DFT results

- HfWN$_{2}$ [P$\bar{6}$m2, #187]: PET-OMat-S (machine-learned potential) V/N 11.0 Å^3/atom
- ZnSnO$_{2}$ [I4mm, #107]: LDA minimum optical phonon frequency ω$_{min}$ at the Γ point (imaginary modes negative) 158.1 1/cm
- Cu$_{3}$SbP$_{2}$Cl$_{2}$ [Fmm2, #42]: PBE cell length a 6.460 Å, lattice parameter b 8.544 Å, c 12.05 Å, D$_{calc}$ 4.446 g/cm³, mean nearest-neighbour distance 2.327 Å
- boron nitride (BN) [Fmm2, #42], ε = -3% along [010], all other strain components zero: r2SCAN+rVV10 effective mass of electrons 0.44 m0
- Ge$_{3}$Si$_{3}$N$_{8}$ [P$\bar{6}$, #174], (0001) biaxial strain, ε = -1.6%: PBEsol cell length a 7.708 Å, c 3.016 Å, D$_{calc}$ 4.432 g/cm³, mean nearest-neighbour distance 1.752 Å, shortest Si nearest-neighbour distance 1.717 Å, largest Si–ligand distance in the first coordination shell 1.750 Å
- ZrW2HfSi4 [Pm]: PBEsol formation energy per atom -0.41 eV/atom
- zinc-blende GaN [F-43m], +0.8% uniaxial strain along [001]: PBEsol calculated E$_{g}$ 1.47 eV [lab value: unstrained GaN (zincblende, F-43m): band gap 3.3 eV (0 K)]
- Ru$_{3}$Ir$_{2}$Co [P$\bar{3}$m1, #164]: PBE mean density of states in a window of roughly ±0.2 eV centred on E$_{F}$ 1.062 states/eV per atom, electron spin polarization in an energy window around E$_{F}$ -7.87 %, highest spin moment of any atom 1.283 μ_B
- CsCl-type ruthenium monoaluminide: optB88-vdW calculated E$_{g}$ 0.00 eV [lab value: band gap 0 eV (metallic, no gap)]
- SrTiNi2Sb2 [R3m]: PBE cell length a 4.308 Å, c 24.24 Å, D$_{calc}$ 6.346 g/cm³, mean nearest-neighbour distance 2.560 Å
- SrBaMg$_{4}$Sb$_{4}$ [P2/m, #10]: PBEsol V/N 30.6 Å^3/atom
- Pb2ZrTiO6 [P4mm]: PBE (remark: doubtful) effective mass of electrons 0.93 m0